Simulation summary

[r²SCAN] Hf2N (space group P42/mnm), (101) surface: γ_surf = 2.6 J/m²
[r²SCAN] Ag2MnGeS4 (space group I-4), (123) surface (remark: may be polar): γ_surf = 0.6 J/m²
[r²SCAN] Lu6Mn23 (space group Fm-3m): compression modulus = 72 GPa
[HSE06] CaV5O7 (space group Cmcm): theoretical smallest valence-to-conduction band separation at the same k-point = 1.64 eV, ρ_calc = 5.06 g/cm^3, E_compound − E_competing phases = 21 meV atom⁻¹
[r²SCAN] Rh8Pd (space group I4/mmm): rigidity modulus = 145 GPa, E-modulus = 368 GPa
[r²SCAN] CsInH4 (space group I41/amd): total mass fraction releasable as H2 = 1.60 %
[AFQMC on cohesion (against r2SCAN)] chalcopyrite BeSiAs2: cohesive energy correction ΔE_coh from AFQMC = 0.00 eV/atom
[r²SCAN] fcc NbH2: compression modulus = 187 GPa
[r²SCAN] Ni3In (space group Pm-3m): rigidity modulus = 77 GPa, E-modulus = 201 GPa
[r²SCAN] chalcopyrite ZnSiAs2: ρ_calc = 4.71 g/cm^3, E_compound − E_competing phases = -106 meV atom⁻¹, cohesive energy = 3.25 eV/atom; vs expt.: density = 4.72 g/cm³ (X-ray)
[r²SCAN] Sr8Bi4O17 (space group Cm): enthalpy of formation = -2.2 eV/atom
[r²SCAN] MgZr(BO3)2 (space group R-3): average volume per atom = 10 Å3/atom
[HSE06] RbAsO2 (space group Pbcm): theoretical band gap Eg = 5.1 eV
[PBEsol+DMFT at 600 K, paramagnetic] Co3(C2O4)(SeO3)2 (space group C2/m): highest DMFT-calculated instantaneous local moment along the quantization axis = 2.91 μ_B, DMFT long-time local moment along one axis in the paramagnetic state, maximum over sites = 2.89 μ_B, DMFT band gap in the paramagnetic phase = 2.02 eV
[derived from diffusion Monte Carlo on cohesion (with LDA's fixed nodes) and from the RPA on formation and cohesion (on r2SCAN's orbitals)] AlTeI (space group P21/c): RPA underestimate of E_coh = 0.21 eV/atom
[r²SCAN] Ti3SnC (space group Pm-3m): total magnetic moment per atom = 0.0 μB per atom
[HSE06] CdGaAlS4 (space group I-4): theoretical smallest valence-to-conduction band separation at the same k-point = 3.62 eV
[r²SCAN] ZnCr2Se4 (space group Fd-3m): largest site-resolved magnetic moment = 2.92 μ_B, magnetization = 0.48 T, FM stabilisation energy against the most favourable competing order = 9 meV per magnetic atom; vs expt.: ordered moment = 3 μB (for Cr, 4.2 K), saturation moment per atom = 0.8571 μB (spinel, 2 K, magnetisation)
[derived from the RPA on the volume (on r2SCAN's orbitals)] Au2GeSeS2 (space group Cmc21): RPA mass density = 7.16 g/cm^3
[r²SCAN] Li4MgGe (space group P6/mmm), (10-13) surface: workfunction = 2.9 eV
[r2SCAN+DMFT at 600 K] Ni2ScSbO6 (space group R3): relative DMFT spectral weight of the magnetic ions at the poorer gap edge (taken as 0 for no gap or a gap set by a wide band) = 1 %
[r²SCAN] YCoNi (space group Imma), (001) surface: γ_surf = 1.6 J/m²
[r2SCAN+rVV10] Cd4TeSe3 (space group Pmm2), (010) surface: γ_surf = 0.4 J/m²
[r²SCAN] AcNbO4 (space group I41/a): compression modulus = 110 GPa
[r²SCAN] SrCu3Ru4O12 (space group Im-3): total magnetic moment per atom = 0.2 μB per atom
[OFR2] CoH (space group Fm-3m): enthalpy of formation = 0.0 eV/atom
[HSE06] MgZnSi2P4 (space group I-4): total magnetic moment per atom = 0.0 μB per atom
[r²SCAN] Na2S (space group P63/mmc), (10-10) surface (remark: perhaps lowered by a distortion): γ_surf = 0.3 J/m²
[r2SCAN+rVV10] PaV3O6 (space group R3): average volume per atom = 11 Å3/atom
[r²SCAN] CaMn2Ge2 (space group I4/mmm): average volume per atom = 19 Å3/atom; vs expt.: volume = 18.92 Å³/atom (diffraction)
[r2SCAN, calibrated] SnIrTe (space group P21/c), element: Sn: δIS(¹¹⁹Sn) = 2.02 mm/s
[r²SCAN] Ti3SnO (space group Pm-3m): rigidity modulus = 76 GPa, E-modulus = 191 GPa